Simulation summary

| Compound | Symmetry | System | Functional | Remark | Result | expt. |
|---|---|---|---|---|---|---|
| BaPtSn2Si | I4mm | - | PET-OMat-S (machine-learned potential) | without LO-TO splitting | highest zone-center phonon 311 cm⁻¹ | - |
| Rb2KNbO4 | I-42m | - | sX-LDA | - | calculated smallest direct gap 4.634 eV | - |
| rubidium lithium zinc selenide (RbLiZnSe₂) | I4̄m2, No. 119 | - | r2SCAN+D3(BJ)-ATM | - | calculated band gap 2.54 eV | - |
| Ba4 Se1 Te3 | Cmmm, No. 65 | -1.6% biaxial strain in the (001) plane | PBEsol | - | volume 39.3 Å³ per atom | - |
| sodium potassium silver oxide (NaK₂AgO₂) | I4/mmm, No. 139 | - | r2SCAN | - | hole mass (harmonic mean over directions) 2.295 m_e | - |
| intermetallic ZrTa₇ | P4/mmm, No. 123 | - | HISS | - | volume 18.7 Å³ per atom | - |
| As1 Cu2 Ge1 Y1 | I4mm, No. 107 | - | r2SCAN+SOC | - | density of states within about 0.2 eV of the Fermi level 0.460 states/eV per atom | - |
| magnesium cadmium mercury sulfide (MgCdHg₂S₄) | I4̄2m, No. 121 | - | PBEsol | - | formation energy -0.61 eV per atom | - |
| Ge1 Na2 Pb1 Se2 Te2 | Fmm2, No. 42 | - | PBEsol | doubtful | mean electronic relative permittivity 11.40; long-wavelength refractive index (mean over directions) 3.376 | - |
| intermetallic Ni₂In₃ | P3̄m1, No. 164 | - | PET-OMat-S (machine-learned potential) | without LO-TO splitting | highest zone-center phonon 209 cm⁻¹ | - |
| zirconium tin sulfide (Zr₂SnS₆) | C2/m, No. 12 | - | HSE06+D3(BJ) | - | electron effective mass 0.53 electron masses | - |
| BaSi6N8O | Imm2 | -3.6% biaxial strain in the (001) plane, other dimensions held | PBEsol | without LO-TO splitting | highest zone-center phonon 1198 cm⁻¹ | - |
| Bi2SiO5 | Cmc21 | -1.5% biaxial strain in the (100) plane | r2SCAN | - | lattice constant a 15.40 Å; lattice constant b 5.407 Å; lattice constant c 5.260 Å; density 7.974 g/cm³; mean distance to the nearest neighbour 1.893 Å; shortest distance from Si to its first shell of neighbours 1.609 Å | Bi2SiO5 (Cmc21): a = 15.19, c = 5.314 Å (on the paper's own axes) |
| AgAuCl4 | C2/c | - | r2SCAN+D3(BJ) | - | lowest optical phonon at the zone centre (negative if imaginary) 25.78 cm⁻¹ | - |
| Ba3TaNbO8 | R3m | - | r2SCAN | - | electron effective mass 0.45 electron masses | - |
| yttrium platinum phosphide (YPt₃P) | P4mm, No. 99 | - | PBEsol | without LO-TO splitting | highest zone-center phonon 457 cm⁻¹ | - |